[hybrid DFT (HSE06)] In₃AlAs₄ [R3m], +1.6% uniaxial strain parallel to [11-20]: cell volume per atom = 27.2 A^3/atom
[MACE-MPA-0 (machine-learned potential)] IrPtGeSi [Pmc2₁]: cell volume per atom = 15.6 A^3/atom
[DFT (r2SCAN)] BaCaTe₂ [P4/mmm]: cell volume per atom = 38.9 A^3/atom
[BEEF-vdW] Fr₂Ga₂As₂O [C2/m]: cell volume per atom = 29.5 A^3/atom
[DFT (PBEsol)] Hf₃ZrNi₂Ga₆ [R3m]: cell volume per atom = 15.6 A^3/atom
[DFT (r2SCAN)] BaScF₅ [P4/mmm]: cell volume per atom = 12.9 A^3/atom
[r2SCAN+rVV10] PbP [P-3m1]: cell volume per atom = 24.0 A^3/atom
[hybrid DFT (HSE06)] SrCaAu₂Ga₂ [P-3m1], -1.5% uniaxial strain parallel to [1-100]: cell volume per atom = 23.4 A^3/atom
[DFT (PBEsol)] GaAlN₂ [R-3m]: cell volume per atom = 8.8 A^3/atom
[DFT (LDA)] zinc blende SnGe: cell volume per atom = 27.3 A^3/atom
[MS-PBEl] KGaSe₂ [I-42d]: cell volume per atom = 30.6 A^3/atom
[DFT (PBEsol)] Y4Hf3ZrBi4 [C2/m]: cell volume per atom = 25.4 A^3/atom
[PET-OMat-S (machine-learned potential)] InGaAl₂N₄ [P-42m]: cell volume per atom = 12.1 A^3/atom
[optB88-vdW] CaTi2Ir2 [I4/mmm]: cell volume per atom = 19.5 A^3/atom
[optB86b-vdW] IrRhZnGa [F-43m], (110) plane strained biaxially by -1.5%: cell volume per atom = 13.4 A^3/atom
[HISS] SnPb₅Si₂ [Amm2]: cell volume per atom = 33.7 A^3/atom
[rev-vdW-DF2] GeS2 [P42/nmc]: cell volume per atom = 22.2 A^3/atom [experimental value: GeS2 (I-42d): volume = 22.88 Å³/atom (diffraction)]
[rev-vdW-DF2] LaYS₃ [Cmcm]: cell volume per atom = 24.2 A^3/atom
[DFT (LDA)] Ga₄P₂AsSb [I-4]: cell volume per atom = 22.0 A^3/atom
[r2SCAN+D4] Al₈NP₇ [P-4m2]: cell volume per atom = 18.7 A^3/atom
[SevenNet-0 (machine-learned potential)] WMoN [C2/m]: cell volume per atom = 12.2 A^3/atom
[DFT (LDA)] Na2Li2CaP2 [R-3m], -1.6% uniaxial strain along [1-100]: cell volume per atom = 18.3 A^3/atom
[DFT (PBEsol)] Cd₂HgTe₃ [P-4m2]: cell volume per atom = 34.3 A^3/atom
[TM] MgTiCu₂ [Fm-3m]: cell volume per atom = 14.2 A^3/atom